First-principles data

r²SCAN+D4 gives Ag3Sb (space group Pmmn) a volume of 19 Å³ per atom. Experimentally, Ag3Sb (Pmmn) has a volume of 19.03 Å³/atom (diffraction).
PET-OMAD-S (machine-learned potential) predicts that Mg2PbSiPAs3 (space group P1) has a bulk modulus of 53 GPa.
PET-OMAD-S (machine-learned potential) predicts that Mg3Cd4S5Se2 (space group R3m) (remark: without LO-TO splitting) has a highest zone-center phonon frequency of 365 cm⁻¹.
HSE06 hybrid DFT gives InAl2P2As (space group I-4m2) (ε_biax = -4.5% in the (110) plane, all other strains zero) a calculated smallest direct gap of 2.248 eV, an energy relative to the unstrained cell of 56.37 meV/atom and a mean in-plane stress, positive in tension of -9.600 GPa.
HLE17 predicts that Cs2ZnSnTe4 (space group I-42m) has a calculated smallest direct gap of 1.622 eV.
SevenNet-0 (machine-learned potential) gives Sr3Ga2O6 (space group I4/mmm) a lowest optical phonon at the zone centre (negative if imaginary) of 76.15 cm⁻¹.
DFT (PBEsol) gives YAlO3 (space group R-3) a bulk modulus of 178 GPa. As measured, YAlO3 (Pnma) has a bulk modulus of 192 GPa (isothermal equation of state from diffraction to 8.8 GPa).
DFT (PBEsol) gives NaLi2V3O6 (space group Cm) a transverse speed of sound in a polycrystal of 4.950 km/s and an elastic Debye temperature of 797.7 K.
HSE06 hybrid DFT gives TaW2Mo2C5 (space group P3m1) a calculated band gap of 0.0 eV.
r2SCAN meta-GGA gives Cu2HfAs2 (space group P-3m1) (remark: without LO-TO splitting) a highest zone-center phonon frequency of 226 cm⁻¹.
rVV10 predicts that Sb2S3 (space group P-1) has a density of 3.947 g/cm³, a mean distance to the nearest neighbour of 2.498 Å, a lattice constant a of 6.357 Å, a lattice constant b of 8.729 Å, a lattice constant c of 10.61 Å and a mean distance from the Sb site to its 3 nearest neighbours of 2.515 Å. In the lab, Sb2S3 (Pnma) shows a density of 4.6 g/cm³ (293 K).
PET-OMat-S (machine-learned potential) predicts that Pd2LiCd5 (space group Cmmm) has a bulk modulus of 74 GPa.